First-principles data

YCo₄Ga [P6/mmm] by DFT-r2SCAN → largest spin moment within a sphere 1.79 μB; vs experiment: YCo4Ga (alloy, P6/mmm): ordered moment = 0.9 μB (for Co, 293 K, neutron powder diffraction)
CaFeGa4 [Pmma] by DFT-r2SCAN → largest spin moment within a sphere 1.80 μB
Cs₄CaMn₃Cl₁₂ [Im3̄m] by r²SCAN+U+rVV10 → largest spin moment within a sphere 4.46 μB
Lu₂Cu₂O₅ [Pna2₁] by DFT-r2SCAN → largest spin moment within a sphere 0.64 μB, mean spin splitting in the top 1 eV of filled states 0.004 eV, mean spin splitting in the bottom 1 eV of empty states 0.00 eV, best other order less best altermagnet 0.5 meV per magnetic atom
C₁₀H₈MnN₁₄ [P1̄] by r²SCAN+rVV10 → largest spin moment within a sphere 4.12 μB
EuTl₂ [P6₃/mmc] by DFT-r2SCAN → largest spin moment within a sphere 6.95 μB
Ba₅In [P4/mmm] by DFT-r2SCAN → largest spin moment within a sphere 0.22 μB
TaFeNiPt [Pmmm] by DFT-r2SCAN → largest spin moment within a sphere 2.41 μB